M06-SX gives TlScF6 (R-3) (+3.6% uniaxial strain along [0001], other dimensions held) a calculated smallest direct gap of 6.998 eV.

HISS+SOC gives Cu2ZnGeTe4 (I-4) (-1% uniaxial strain along [100]) a calculated smallest direct gap of 0.978 eV, an energy relative to the unstrained cell of 0.410 meV/atom and a uniaxial stress, positive in tension of -0.481 GPa.

DD-r²SCANH predicts that CuPS₃ (P4₂/mnm, tetragonal) (uniaxial strain ε = +1.2% along [001]) has a calculated smallest direct gap of 2.539 eV. As measured, unstrained CuPS3 (P42/mnm) has a band gap of 2.2 eV (298 K, UV-vis diffuse reflectance).

HSE03 predicts that TiNH (F-43m, cubic) (shear strain of +3% between the [001] and [110] directions) has a calculated smallest direct gap of 1.364 eV, an energy relative to the unstrained cell of 0.939 meV/atom and a shear stress of 1.090 GPa.

evGW@r²SCAN predicts that Rb₂NaLiTe₂ (P-4m2, tetragonal) has a calculated smallest direct gap of 4.373 eV.

PBEsol predicts that Hf2N2Se (P63/mmc) has a calculated smallest direct gap of 1.755 eV.

MS-PBEl predicts that cristobalite-type AlPO4 (I-4) (-1% biaxial strain in the (001) plane) has a calculated smallest direct gap of 6.380 eV.

LDA gives lead scandium tantalate (Pb₂ScTaO₆) (P4/mmm, tetragonal) (in the Pb₂AlTaO₆ lattice) a calculated smallest direct gap of 1.636 eV.

HSE06 predicts that CuGa₃Sb₂Te₂ (P-4m2, tetragonal) (in the CuGa₃As₂Te₂ lattice) has a calculated smallest direct gap of 1.195 eV.

HSE06 gives Cs₂PbCl₂At₂ (I4/mmm, tetragonal) (uniaxial strain ε = -2% along [110]) a calculated smallest direct gap of 3.038 eV.

HSEsol gives Sr2SeTe (R-3m) a calculated smallest direct gap of 3.082 eV.

r2SCAN predicts that yttrium oxybromide (YOBr) (P4/nmm, tetragonal) (in the LaOBr lattice) has a calculated smallest direct gap of 4.339 eV.

HSE06 predicts that SiGe₃O₈ (P-4, tetragonal) (+2.4% (001) biaxial strain) has a calculated smallest direct gap of 6.167 eV, an energy relative to the unstrained cell of 2.434 meV/atom and a mean in-plane stress, positive in tension of 1.013 GPa.

HSE06 predicts that zinc-blende magnesium telluride ((001)-plane biaxial strain: +2.4%, cell clamped out of plane) has a calculated smallest direct gap of 2.986 eV. Experiment gives unstrained MgTe (F-43m) a band gap of 3.6 eV.

GW (G₀W₀@r²SCAN) predicts that Al₂ZrO₅ (Cmcm, orthorhombic) (-0.5% (001) biaxial strain) has a calculated smallest direct gap of 7.378 eV.

PBEsol predicts that tin(IV) nitride (Sn₃N₄) (Pnma, orthorhombic) has a calculated smallest direct gap of 0.429 eV. As measured, Sn3N4 (γ, spinel, Fd-3m) has a band gap of 1.55 eV.